Crystal; Symmetry; System; Method; Volume [A^3/atom]; experiment
Na3LiS4; P3m1; -; LDA; 19.2; -
Na3Bi2; C2/c; -1.2% uniaxial strain along [100]; LDA; 28.2; -
Zr3NbO8; Amm2; -; PBEsol; 10.9; -
orthorhombic ZrSn3O8; Fmm2, orthorhombic; at 3 gigapascals; PBEsol; 28.5; -
hexagonal HfVFe4; P6_3/mmc, hexagonal; -; PBE; 13.1; -
eta2-AlCu; -; initialized in the P-1 phase; PBEsol; 13.9; volume 14.03 Å³/atom (diffraction)
monoclinic Cd3HgTe4; Pm, monoclinic; -; Stillinger-Weber (force field); 33.9; -
trigonal AuBiTe2; P3m1, trigonal; -; PBE; 38.1; -